* MgCaO2 (Pmmn), biaxially strained by +2.4% in the (001) plane: BLYP theoretical band gap 3.88 eV
* TaOs3 (Pm-3m): PBEsol theoretical band gap 0.00 eV
* NbAlO4 (P2/c): ωB97X theoretical band gap 9.92 eV
* double perovskite Sr2AlTaO6 (Fm-3m): HSEsol theoretical band gap 5.11 eV
* ordered In0.25Ga0.75As0.5Sb0.5 (Pm): r2SCAN0 theoretical band gap 1.29 eV
* GaCaGeH (P3m1): PBEsol theoretical band gap 0.28 eV
* Mo4Ti3Ta (Pmmm): HSE06 theoretical band gap 0.00 eV
* Ru2Co3 (C2/m): HSEsol theoretical band gap 0.00 eV
* Ni4Mn3Co (P4/mmm), +0.8% strain applied along the [110] axis: PBEsol (remark: not the ground state) theoretical band gap 0.00 eV
* La4O2TeS3 (Cm): GW (G₀W₀@r2SCAN) theoretical band gap 1.85 eV
* PdTa (P4/nmm): HISS theoretical band gap 0.00 eV
* LiAlSe2 (I-42d): evGW0@r2SCAN theoretical band gap 4.63 eV [measured: LiAlSe2 (Pna21): band gap 3.6 eV (powder, optical band gap)]